[HISS] NbW3Mo2 (Imma, No. 74): theoretical band gap = 0.0 eV
[HSE06+D3] InTe (R-3m, No. 166), 2D slab, 3 layers: theoretical minimum direct band gap = 1.337 eV, reciprocal of the direction-averaged inverse hole effective mass = 3.801 m0 [lab value: InTe (P63/mmc): band gap 2.1 eV (film, 1 layer, scanning tunnelling spectroscopy)]